At the GFN1-xTB (tight binding) level, Sn5SiGe6 [P31m] shows an average volume per atom of 27.2 Å3/atom.
At the r²SCAN level, Al4N3P [P3m1] shows an average volume per atom of 12.5 Å3/atom.
At the PBEsol level, GaIn2Sb3 [Imm2] shows an average volume per atom of 32.3 Å3/atom.
In the lab, Mg3Sb2 (P-3m1) shows a volume of 26.18 Å³/atom (diffraction). At the PBEsol level, Mg3Sb2 [Pn-3m] shows an average volume per atom of 28.9 Å3/atom.
At the r²SCAN+rVV10 level, ordered AlP0.5As0.25Sb0.25 [R3m] shows an average volume per atom of 23.0 Å3/atom.
At the PET-MAD-S 1.6 (machine-learned potential) level, Ca2AgZn [Amm2] shows an average volume per atom of 26.6 Å3/atom.
At the r²SCAN level, O3S3Sc4 [R32] shows an average volume per atom of 15.9 Å3/atom.
According to PET-OMAD-S (machine-learned potential), BaCaRe2H18 [P-3m1] has an average volume per atom of 8.9 Å3/atom.